formula	symmetry	system	theory	remark	computed band gap [eV]	measured
Hf₄Ga₃Si₅	No. 8	-	r2SCAN+SOC	-	0.0	-
Nb₅Cr	No. 65	P = 5 GPa	DFT (r2SCAN)	-	0.0	-
AgAuCuVTe₄	No. 16	-	DFT (LDA)	-	0.3	-
CaPbHfZrO₆	No. 8	-	DFT (LDA)	-	3.2	-
Ti₃Se₂Te₄	No. 164	-	HSE03	-	0.0	-
V₄I₅Br₃	No. 8	-	evGW0@r2SCAN	not the ground state	3.7	-
zinc-blende cobalt mononitride	-	P = 3 GPa	hybrid DFT (HSE06)	-	0.0	-
orthorhombic magnesium silicon nitride	No. 33	ε_biax = +1.6% in the (001) plane, all other strains zero	hybrid DFT (HSE06)	-	5.2	unstrained MgSiN2 (wurtzite-type superstructure, orthorhombic, Pna21): band gap = 5.6 eV (powder, X-ray absorption and emission spectroscopy)
V3S5Se	P3m1	-	r2SCAN+D3(BJ)	-	0.0	-
CaHfSb₂	No. 160	cell parameters taken from CaTiSb₂	DFT (r2SCAN)	-	0.0	-
Y₂TiRh₃	No. 123	-	HISS	-	0.0	-
MoAs₂ (molybdenum diarsenide)	No. 12	ε_biax = +1.6% in the (001) plane	hybrid DFT (HSE06)	-	0.0	unstrained MoAs2 (C2/m): band gap = 0 eV (a metal, no gap)
Rb₂KPdF₆	No. 87	-	DFT (r2SCAN)	-	0.0	-
BiInTe₂	No. 166	-	WC	-	0.0	-
Cu3AlS4	I-42m	+1.5% uniaxial strain along [001]	HISS	-	0.0	-
BeZn₂CdSeTe₃	No. 6	-	DD-RSH-CAM	-	2.1	-